Calculated properties

Task: estimate the DFT-PBE result for CrTiC2 (space group R-3m) (uniaxially strained by +3% along [11-20], zero transverse strain) (remark: doubtful).
Answer: calculated band gap 0.00 eV

Task: estimate the MACE-MPA-0 (machine-learned potential) result for TiHfN2 (space group Pmmn).
Answer: lowest optical phonon at the zone centre (negative if imaginary) 131.7 cm⁻¹

Task: estimate the MACE-MPA-0 (machine-learned potential) result for TlAlPAs (space group P3m1).
Answer: lowest optical phonon at the zone centre (negative if imaginary) 62.96 cm⁻¹

Task: estimate the DFT-r2SCAN result for Nb3HfSi2C6 (space group P3m1).
Answer: density 6.144 g/cm³, mean distance to the nearest neighbour 1.999 Å, lattice constant a 3.306 Å, lattice constant c 16.72 Å and mean distance from the Hf site to its 4 nearest neighbours 2.127 Å

Task: estimate the vdW-DF2 result for TaScLi2 (space group Pmm2) (uniaxially strained by +1.5% along [100], zero transverse strain).
Answer: mean Fermi velocity 2.773 10⁵ m/s, energy relative to the unstrained cell 2.060 meV/atom and uniaxial stress, positive in tension 1.710 GPa

Q: What does DFT-PBE give for K4P3Br3 (space group Cm) (at 4.5 GPa)?
A: The density is 2.870 g/cm³, the mean distance to the nearest neighbour is 2.722 Å, the shortest distance from K to its first shell of neighbours is 3.006 Å and the change in volume is -33.26 %.

Q: What does DFT-PBEsol give for zinc-blende BP (space group F-43m) (biaxially strained by -4.5% in the (111) plane)?
A: The volume is 10.6 Å³ per atom.
When unstrained BP (F-43m) is measured, the volume is 11.77 Å³/atom (diffraction).

Q: What does DFT (LDA) give for Al2TeSe (space group P-6m2) (remark: without LO-TO splitting)?
A: The top optical phonon is 458 cm⁻¹.

Q: What does PBE+D4 give for CaCs2H2Cl2 (space group P4/mmm)?
A: The mean electron mass is 1.21 electron masses.

Task: estimate the WC result for a two-dimensional (2D) nanosheet of WSeTe (in-plane εxx = εyy = +3%).
Answer: calculated band gap 0.92 eV

Task: estimate the SCAN result for TiN (space group P63/mmc) (lattice fixed to that of HfN) (remark: doubtful).
Answer: mean Fermi velocity 2.952 10⁵ m/s

Q: What does WC give for Co3Si2 (space group P-6m2) (lattice fixed to that of Ru3Si2)?
A: The density of states within about 0.2 eV of the Fermi level is 1.313 states/eV per atom, the spin polarisation near the Fermi level is -60.72 % and the largest spin moment on one atom is 1.313 μB.

Q: What does MACE-MPA-0 (machine-learned potential) give for NiPtMn6 (space group P4/mmm)?
A: The lowest optical phonon at the zone centre (negative if imaginary) is 117.5 cm⁻¹.

Task: estimate the MACE-MPA-0 (machine-learned potential) result for Al4In2N3As3 (space group Cm).
Answer: bulk modulus 94 GPa

Task: estimate the DFT-PBEsol result for Cd3TeO6 (space group P21/c).
Answer: volume 12.6 Å³ per atom

Q: What does optB88-vdW give for Ge2SSe (space group Pmn21)?
A: The lowest optical phonon at the zone centre (negative if imaginary) is 28.22 cm⁻¹.